{"compound": "tetragonal ordered CdSe0.5Te0.5 (100) surface", "space_group": "P4/nmm", "system": "8.3 Å thick film", "method": "sX-LDA", "remark": "doubtful: this k-mesh is coarse for a metal", "ionization energy [eV]": 5.43}
{"compound": "Rb2TeAt6", "space_group": "I4/m", "system": "(101) surface, 6.7 Å film", "method": "hybrid DFT (HSE06)", "ionization energy [eV]": 6.08}
{"compound": "tetragonal Cd4ZnSeTe4 (100) surface", "space_group": "I-4m2", "system": "4.5 Å thick film", "method": "hybrid DFT (HSE06)", "ionization energy [eV]": 5.86}
{"compound": "tetragonal K3OBr (100) surface", "space_group": "P4/mbm", "system": "18.2 Å thick film", "method": "DFT (LDA)", "ionization energy [eV]": 2.03}
{"compound": "orthorhombic Cu2SnS3 (010) surface", "space_group": "Fdd2", "system": "17.1 Å thick film", "method": "DFT (r2SCAN)", "ionization energy [eV]": 5.02, "measured": "Cu2SnS3 (Cc): ionisation energy = 5.18 eV (powder, photoemission yield spectroscopy)"}
{"compound": "orthorhombic Ca2GeS4 (001) surface", "space_group": "Fddd", "system": "7.5 Å thick film", "method": "hybrid DFT (HSE06)", "ionization energy [eV]": 6.94}
{"compound": "orthorhombic K3F2Br (100) surface", "space_group": "Immm", "system": "8.5 Å thick film", "method": "HSEsol", "ionization energy [eV]": 5.89}
{"compound": "LaAgSeTe", "space_group": "R-3m", "system": "(11-20) surface, 4.7 Å film", "method": "DFT (LDA)", "ionization energy [eV]": 5.19}